First-principles data

We ran r2SCAN on K3Cu2O4 [Cmcm, #63] (calculated at 300 K) and found that its Λ_median of heat-carrying phonons is 8.3 nm, its median group speed of heat-conducting phonon modes is 2.6 km s⁻¹ and its median lifetime of heat-carrying phonons is 3.4 ps.
When HoSeF [Pnma, #62] (calculated at 300 K) is calculated with r2SCAN, the 50% quantile of the κ_L-weighted phonon frequency distribution is 47 cm⁻¹ and the 90% quantile of the κ_L-weighted phonon frequency distribution is 125 cm⁻¹.
We ran r2SCAN+rVV10 and r2SCAN on Sr4Te2SeS [P2/m] and found that its hole polaron coupling constant (Froehlich alpha) is 1.89, its hole polaron binding energy is 49 meV, its hole polaron effective mass is 0.85 m₀ and its mean longitudinal optical phonon energy is 25 meV.
When Ba2CaCuMn2F14 [C2/c, #15] is calculated with r2SCAN+U, the mean vibrational wavenumber of the Ba sublattice is 93 cm⁻¹, the mean vibrational wavenumber of the Ca sublattice is 224 cm⁻¹, the mean vibrational wavenumber of the Cu sublattice is 215 cm⁻¹, the mean vibrational wavenumber of the Mn sublattice is 309 cm⁻¹ and the mean vibrational wavenumber of the F sublattice is 278 cm⁻¹.
We ran HSE06+SOC on ZnGa2SiAs4 [I-42m, #121] and found that its n_i at 900 K is 1.8e+15 per cm³.
When LiFeSe4O10 [Pnc2, #30] (calculated at 300 K) is calculated with r2SCAN+U, the κ_L is 1.7 W m⁻¹ K⁻¹, the k_L (no isotope scattering) is 1.7 W m⁻¹ K⁻¹, the κ_lat (grain size 100 nm) is 1.4 W m⁻¹ K⁻¹, the lattice thermal diffusivity is 0.71 mm²/s, the isochoric heat capacity per unit volume is 2.42 MJ/(m³ K) and the heat-capacity-weighted anharmonic phonon linewidth as a percentage of frequency is 3.4.
When holes in ScVO4 [P2/c] is calculated with r2SCAN+SOC, the maximum S²σ/τ at 300 K is 11 ×10¹⁰ W/(m K² s), the maximum S²σ/τ at 600 K is 27 ×10¹⁰ W/(m K² s) and the maximum S²σ/τ at 900 K is 41 ×10¹⁰ W/(m K² s).
When ZnPtF6 [R-3] (at 300 K) is calculated with r2SCAN, the lattice thermal conductivity along the a axis within a single 100 nm grain is 4.6 W m⁻¹ K⁻¹, the κ_L along b in a single 100 nm grain is 4.6 W m⁻¹ K⁻¹ and the lattice contribution to the thermal conductivity along c within one grain of size 100 nm is 6.3 W m⁻¹ K⁻¹.
When La2ZrS5 [Pnma] (at 300 K) is calculated with r2SCAN, the Λ_median of heat-carrying phonons is 32 nm, the median group speed of heat-conducting phonon modes is 2.5 km s⁻¹ and the median lifetime of heat-carrying phonons is 10 ps.
We ran r2SCAN on beta-Li3PO4 (calculated at 600 K) and found that its cutoff frequency for 50% of the phonon heat transport in 100 nm grains is 110 cm⁻¹ and its cutoff frequency for 90% of the phonon heat transport in 100 nm grains is 228 cm⁻¹.
We ran r2SCAN on La2ZnO4 [Pnma, #62] (calculated at 600 K) and found that its cubic force at classical thermal amplitudes (% of harmonic) is 25, its percentage contribution of four-phonon processes to the scattering of heat-carrying phonons is 13 and its percent of lattice heat conduction due to interband phonon tunneling is 25.
When K2S2O7 (C2/c) is measured, the density is 2.512 g/cm³ (298 K). When K2S2O7 [C2/c, #15] is calculated with r2SCAN, the ΔE_hull is 0.0 meV atom⁻¹, the atomisation energy per atom is 4.31 eV atom⁻¹ and the calculated density is 2.58 g/cc.
When CeN (Fm-3m) is measured, the volume is 15.73 Å³/atom (diffraction). We ran r2SCAN on CeN [Fm-3m, #225] and found that its average volume per atom is 16 A^3/atom.
When NaTbS2 [R-3m, #166] is calculated with r2SCAN, the rms vibrational amplitude of sodium in the c direction at 298 K is 0.122 Å, the Na RMS displacement ⊥ c at 298 K is 0.136 Å, the rms vibrational amplitude of terbium in the c direction at 298 K is 0.098 Å, the Tb RMS displacement ⊥ c at 298 K is 0.078 Å, the rms vibrational amplitude of sulfur in the c direction at 298 K is 0.093 Å and the S RMS displacement ⊥ c at 298 K is 0.087 Å.
We ran r2SCAN on ScGaTeO6 [P-31c, #163] (calculated at 300 K) and found that its Λ_median of heat-carrying phonons is 53 nm, its median group speed of heat-conducting phonon modes is 3.7 km s⁻¹ and its median lifetime of heat-carrying phonons is 12 ps.
When NaCuSe [P4/nmm, #129] is calculated with r2SCAN, the rms vibrational amplitude of sodium in the c direction at 298 K is 0.147 Å, the Na RMS displacement ⊥ c at 298 K is 0.132 Å, the rms vibrational amplitude of copper in the c direction at 298 K is 0.134 Å, the Cu RMS displacement ⊥ c at 298 K is 0.212 Å, the rms vibrational amplitude of selenium in the c direction at 298 K is 0.139 Å and the Se RMS displacement ⊥ c at 298 K is 0.108 Å.
We ran HSE06+SOC on electron transport in chalcopyrite CaGeN2 and found that its thermopower at 900 K for a doping level of 1e+18 cm⁻³ is -486 μV/K, its thermopower at 900 K for a doping level of 1e+19 cm⁻³ is -291 μV/K and its thermopower at 900 K for a doping level of 1e+20 cm⁻³ is -120 μV/K.
When Ca3Gd4O9 [R3] is calculated with r2SCAN and HSE06 (remark: signs depend on the cell's orientation), the piezoelectric matrix element e11 (stress-charge form) is 0.08 C m⁻², the piezoelectric matrix element e14 (stress-charge form) is 0.03 C m⁻², the piezoelectric matrix element e15 (stress-charge form) is -0.50 C m⁻², the piezoelectric matrix element e22 (stress-charge form) is -0.38 C m⁻², the piezoelectric matrix element e31 (stress-charge form) is 0.19 C m⁻² and the piezoelectric matrix element e33 (stress-charge form) is -0.08 C m⁻².
When LaAs2P [Pm, #6] is calculated with r2SCAN, the rms displacement of P along the a axis at 298 K is 0.081 Å, the u_rms(P) along b at 298 K is 0.085 Å and the rms vibrational amplitude of phosphorus in the c direction at 298 K is 0.093 Å.
When Cs2KMnF6 [I4/mmm, #139] is calculated with r2SCAN+U, the phonon free energy at 50 K is 36 meV atom⁻¹, the phonon free energy at 100 K is 32 meV atom⁻¹, the phonon free energy at 200 K is 12 meV atom⁻¹, the phonon free energy at 298 K is -18 meV atom⁻¹, the phonon free energy at 600 K is -152 meV atom⁻¹ and the phonon free energy at 1000 K is -388 meV atom⁻¹.
We ran r2SCAN and r2SCAN+rVV10 on BaAg2SnTeSe3 [P1, #1] and found that its ε_s is 15.
We ran r2SCAN on Sr2CoN2 [I4/mmm, #139] (calculated at 600 K) and found that its lattice contribution to the thermal conductivity parallel to a is 3.1 W m⁻¹ K⁻¹, its κ_L along b is 3.1 W m⁻¹ K⁻¹ and its κ_lat (c axis) is 4.6 W m⁻¹ K⁻¹.
We ran r2SCAN+rVV10 on InSb2Se [C2/m, #12] and found that its first-neighbor distance r(In–Se) is 2.68 Å, its nearest-neighbour Sb–Sb distance is 2.84 Å and its first-neighbor distance r(In–Sb) is 2.85 Å.
When Sr5Au2O8 [I4/mmm, #139] (calculated at 600 K) is calculated with r2SCAN, the cubic force at classical thermal amplitudes (% of harmonic) is 24, the percentage contribution of four-phonon processes to the scattering of heat-carrying phonons is 17 and the percent of lattice heat conduction due to interband phonon tunneling is 21.